Simulation summary

optB88-vdW predicts that AgZnInSe3 (Cm, no. 8) has a theoretical Eg of 0.00 eV.
HSE12s gives a (11-20)-oriented BaTiH4 surface (R-3m, no. 166) (thickness t = 5.2 Å) (remark: doubtful) a theoretical Eg of 0.22 eV.
DFT-PBEsol predicts that a (11-20)-oriented YHf2N3 surface (P-3m1, no. 164) (thickness t = 6.5 Å) has a theoretical Eg of 0.00 eV.
PBEsol+DMFT predicts that CoPt2Ni3 (Cm, no. 8) has a theoretical Eg of 0.00 eV.
r2SCAN+rVV10 predicts that the (100) surface of Pd2SeS3 (P21) (5.8 Å film) has a theoretical Eg of 0.79 eV.
PBEsol+DMFT gives CoCu2Pd6 (Immm, no. 71) a theoretical Eg of 0.00 eV.
DFT-HSE06 gives a (10-10) film of CsVMo2O8 (about 15 Å thick, with Cr for the outermost Mo) (remark: doubtful) a theoretical Eg of 0.28 eV.
r2SCANh predicts that Rb5AuO2Te (P4/mmm) has a theoretical Eg of 2.09 eV.
DFT-PBEsol predicts that a (100)-oriented stannite CuZn2InS4 surface (thickness t = 8.1 Å) has a theoretical Eg of 1.35 eV.
DFT (LDA) gives Sc4Ge2O (I4/mmm) a theoretical Eg of 0.00 eV.
r2SCAN+SOC predicts that a (110)-oriented SrMgLaIn surface (P4mm, no. 99) (thickness t = 11.1 Å) has a theoretical Eg of 0.00 eV.
DFT-HSE06 gives a (010)-oriented Zr3Pt3ZnAl2 surface (Amm2, no. 38) (thickness t = 12.2 Å) a theoretical Eg of 0.00 eV.
DD-r2SCANH gives Ac2Cd2AsPO2 (Imma, no. 74) a theoretical Eg of 2.05 eV.
DFT-HSE06 gives the (110) surface of KNa2P (Fm-3m) (10.1 Å film) a theoretical Eg of 0.70 eV.
DFT-r2SCAN predicts that Ag2Ga2GeO6 (C2/m) has a theoretical Eg of 1.39 eV.
DFT-HSE06 gives a (11-20)-oriented KCrSeTe surface (R3m, no. 160) (thickness t = 7.9 Å) a theoretical Eg of 0.79 eV.
HSE03 gives a (110)-oriented Zr3TiMo2N6 surface (C2/m, no. 12) (thickness t = 8.9 Å) a theoretical Eg of 0.00 eV.
GW (G0W0 from r2SCAN) gives InAlP2 (I-42d, no. 122) a theoretical Eg of 2.28 eV. Experiment gives Al0.5In0.5P (alloy, F-43m) a smallest direct gap of 2.69 eV (film, 5 K).
HISS predicts that SnGeO4 (Pmmm, no. 47) has a theoretical Eg of 3.99 eV.
DFT-r2SCAN predicts that the (100) surface of CaCuP2 (Cmcm) (10.2 Å film) has a theoretical Eg of 0.00 eV.
TM gives a (110)-oriented full-Heusler TiMn2Al surface (thickness t = 4.2 Å) (remark: doubtful) a theoretical Eg of 0.00 eV.
DFT-PBEsol gives a (010)-oriented TiNbRu3Al surface (Amm2, no. 38) (thickness t = 6.4 Å) a theoretical Eg of 0.00 eV.
DFT-HSE06 predicts that a (001)-oriented NiAu surface (P4/nmm, no. 129) (thickness t = 13.9 Å) has a theoretical Eg of 0.00 eV.
PBEsol+D3 predicts that a (11-20)-oriented InAlSb2 surface (R3m, no. 160) (thickness t = 9.0 Å) has a theoretical Eg of 0.87 eV.